Simulation summary

monoclinic sodium metathioantimonite, structure relaxed at the r²SCAN level
functional: PBE0
theoretical smallest valence-to-conduction band separation at the same k-point: 2.21 eV
lab value: NaSbS2 (alloy, Fm-3m): smallest direct gap = 2.0 eV (film, optical absorption)

tetragonal Mn3Ta2O8 (#88), at the r2SCAN+U geometry
functional: LC-ωPBE
theoretical smallest valence-to-conduction band separation at the same k-point: 9.33 eV

hexagonal La3CuGeSe7 (#173)
functional: revPBE+D3
theoretical smallest valence-to-conduction band separation at the same k-point: 1.20 eV
lab value: band gap = 2.0 eV (hexagonal, approximate value)

demicheleite-(Br) (bismuth thiobromide) (#62)
functional: LAK
theoretical smallest valence-to-conduction band separation at the same k-point: 2.51 eV
lab value: BiSBr (Pnma): smallest direct gap = 2.25 eV (nanostructure, optical absorption)